tetragonal KGaO2 (I-42d, #122), against: CdTe / G0W0@r2SCAN / bandgap calculated with G0W0: 5.72 eV
InGa3Se5 (I212121) / r2SCAN+rVV10 / ρ_calc: 5.18 g/cm3 / E_hull (compound itself excluded from the hull): 85 meV/atom / cohesive energy Ec: 3.41 eV per atom
tetragonal YFe11Si (P4/nmm, #129) / DFT-PBEsol (remark: the magnetic order is undecided) / largest atom-resolved magnetic moment: 2.17 μ_B / saturation magnetisation μ_0M_s: 1.51 T / magnitude of the spin polarization at the Fermi level: 52 % / energy of the lowest non-ferromagnetic order relative to the ferromagnetic state: 0.0 meV per magnetic atom
monoclinic RbCuSiS3 (C2/c, #15) / r2SCAN+rVV10 / ΔEf: -0.9 eV per atom
trigonal Y23Ir20 (P-3m1, #164) / DFT-r2SCAN / mean atomic volume: 21 Å3/atom
orthorhombic LaI2Cl (Cmcm, #63) / r2SCAN+rVV10 / ΔEf: -2.1 eV per atom
Gd7Cu16TaO32 (C2) / DFT-HSE06 (remark: the magnetic order is undecided) / largest atom-resolved magnetic moment: 6.90 μ_B / saturation magnetisation μ_0M_s: 1.12 T / energy of the lowest non-ferromagnetic order relative to the ferromagnetic state: 0.0 meV per magnetic atom
K12Pd3Pt(HSO3)4(SO3)4Cl8 (P1) / DFT-r2SCAN / ρ_calc: 2.86 g/cm3 / E_hull (compound itself excluded from the hull): 60 meV/atom / cohesive energy Ec: 3.92 eV per atom
orthorhombic RuO2 (Pnma, #62) / r2SCAN+rVV10 / mean atomic volume: 11 Å3/atom; vs expt.: RuO2 (P42/mnm): volume 10.45 Å³/atom (diffraction)
YScO3 (Pnma), (112) surface, against: GaAs / HSE06, as a correction to r2SCAN / IP (HSE06): 7.40 eV / HSE06 electron affinity: 1.08 eV
trigonal CaC3H3Br2 (P-3, #147) / DFT-r2SCAN / ΔEf: -0.8 eV per atom
orthorhombic Na4AgAsSe (Imma, #74), (211) surface plane / DFT-r2SCAN / surface energy: 0.5 J m-2
rhombohedral Cs2Ba2SrO4 (R-3m, #166) / r2SCAN+rVV10 / ΔEf: -2.3 eV per atom
Sr8Hf2TiGe5O24 (I41/amd), ion: O, by: vacancy, directions: 3 / r2SCAN (on a learned potential's structures, which DFT didn't relax again where its forces were small, with any size correction from that potential's own relaxations) / activation barrier for oxygen vacancy migration in three dimensions: 0.40 eV
cubic Ga4Al12SiAs15 (I-43m, #217), (110) surface plane / DFT-r2SCAN / r²SCAN adsorption energy E_ads of molecularly adsorbed NH3: -1.56 eV
tetragonal Na8GdGa5Ge6O24(BH4)2 (P-4, #81) / DFT-r2SCAN (remark: the magnetic order is undecided) / largest atom-resolved magnetic moment: 6.80 μ_B / saturation magnetisation μ_0M_s: 0.11 T / energy of the lowest non-ferromagnetic order relative to the ferromagnetic state: 0.0 meV per magnetic atom